First-principles data

Ta4CN2 (space group I4/mmm), O replacing N, 25% O doping by DFT (PBE) -> mean density of states in a window of roughly ±0.4 eV centred on E_F 0.397 states/eV per atom
TiRh3 (space group Pm-3m) by DFT (PBEsol) -> mean density of states in a window of roughly ±0.4 eV centred on E_F 0.848 states/eV per atom
ordered W0.5Mo0.5Te2 (space group Cm), two-dimensional crystal, 1-layer-thick film by DFT (PBE) (remark: doubtful: it includes the strain energy of another functional's geometry) -> E_f -0.13 eV/atom
ordered Ge1.5Si1.5N4 (space group P-6), Sb replacing Si, 1/6 substitution by DFT (PBEsol) -> cell length a 7.859 angstrom, lattice parameter c 3.068 angstrom, average of the 4 shortest interatomic distances from the doping site 2.042 angstrom, relative change in volume per atom 4.062 %
ordered Cd0.5Hg0.5S0.5Te0.5 (space group P2), P replacing Te (next to 2 Cd and 2 Hg), 1/6 substitution by DFT (PBE) -> energy of substitution 1.23 eV
MgInAlO4 (space group R3m), Ge replacing Al, 1/4 substitution by PBE+D3 (remark: doubtful: it includes the strain energy of another functional's geometry) -> energy of substitution 5.10 eV
PdPtF6 (space group R-3) by DFT (PBE) -> E_f -1.22 eV/atom
ordered Mg0.75Zn0.25SiO3 (space group C2) by MACE-MPA-0 (machine-learned potential) -> Voigt–Reuss–Hill shear modulus 53.84 GPa, polycrystalline Young's modulus (Hill) 134.8 GPa, ω_max(Γ) of the simulation cell 1035 cm-1, Poisson's ratio (Hill) 0.252, v_L (polycrystal) 7.102 km s⁻¹, transverse acoustic velocity v_T in polycrystalline form 4.088 km s⁻¹
white tin (tin), (001)-oriented surface, film thickness 4.0 Å by DFT-LDA -> theoretical electronic band gap 0.00 eV; vs experiment: bulk Sn (I41/amd): band gap = 0 eV (a metal, no gap)
Co3NiO6 (space group R3) by DFT (PBE) -> mean density of states in a window of roughly ±0.4 eV centred on E_F 0.455 states/eV per atom, degree of spin polarisation around E_F 43.44 %, largest local magnetic moment (spin contribution) 0.797 μ_B, excess enthalpy over a mechanical mixture of R-3c Ni2O3 and R-3c Co2O3 2.111 meV/atom
2H-silicon carbide(10-10), 13.3 Å thick hydrogen-passivated film by HSE06@PBE -> theoretical electronic band gap 3.58 eV; vs experiment: bulk SiC (2H, P63mc): band gap = 3.2 eV
barium sulfide, (110) slab, approximately 11 Å thick by PW91 -> ionization potential (IP) 3.64 eV
ordered Bi2Te0.5S1.5Se (space group P2/m) by optB88-vdW -> effective mass of electrons 0.16 mₑ
TaWTe4 (space group P-6m2), Sb replacing W, 1/4 substitution by PET-MAD-S 1.6 (machine-learned potential) (remark: doubtful: it includes the strain energy of another functional's geometry) -> energy of substitution 2.13 eV
ordered Al0.5Ga0.5Te0.5Se0.25S0.25, two-dimensional crystal by DFT (PBEsol) (remark: doubtful) -> electron affinity χ 3.87 eV
LiScTe4 (space group P2_1/c), P replacing Te (next to 1 Li, 2 Sc and 1 Te), 1/16 substitution by DFT (PBEsol) -> cell length a 6.935 angstrom, cell length b 6.903 angstrom, lattice parameter c 6.823 angstrom, average of the 4 shortest interatomic distances from the doping site 2.593 angstrom, relative change in volume per atom -2.512 %
EuAl2Ga2 (space group I4/mmm) by DFT (PBE) -> average volume per atom 20.3 Å³ per atom
MgFeF4 (space group Cmmm), (010) surface, 6.8 Å film by DFT (PBEsol) -> avg. NN distance r_NN 1.959 angstrom, film thickness t from the outermost nuclear positions 6.565 angstrom, shortest interatomic distance d_min 1.917 angstrom
BAlN2 (space group P3m1) by CHGNet 0.3.0 (machine-learned potential) -> average volume per atom 8.2 Å³ per atom
W5Mo(010) (space group Cmmm), film thickness 6.8 Å by DFT-LDA (remark: doubtful) -> mean density of states in a window of roughly ±0.2 eV centred on E_F 0.953 states/eV per atom
Sn2SSe (space group P21/m), sheet, 2 layers by PBE+rVV10L -> ionization potential (IP) 4.36 eV
9R-zinc sulfide(11-20), film thickness 7.5 Å by DFT (PBE) -> theoretical lowest direct bandgap 2.821 eV; vs experiment: bulk ZnS (sphalerite, F-43m): band gap = 3.6 eV
ordered Ge0.4Si0.6(100) (space group C2/m), 5.7 Å thick hydrogen-passivated film by GLLB-SC -> theoretical electronic band gap 2.50 eV
GeSi3O8 (space group Cmmm), neutral Si vacancy (site 2 of 2), 24-atom cell by DFT (r2SCAN) -> net μ_spin per cell 3.97 μ_B, largest local magnetic moment (spin contribution) 0.494 μ_B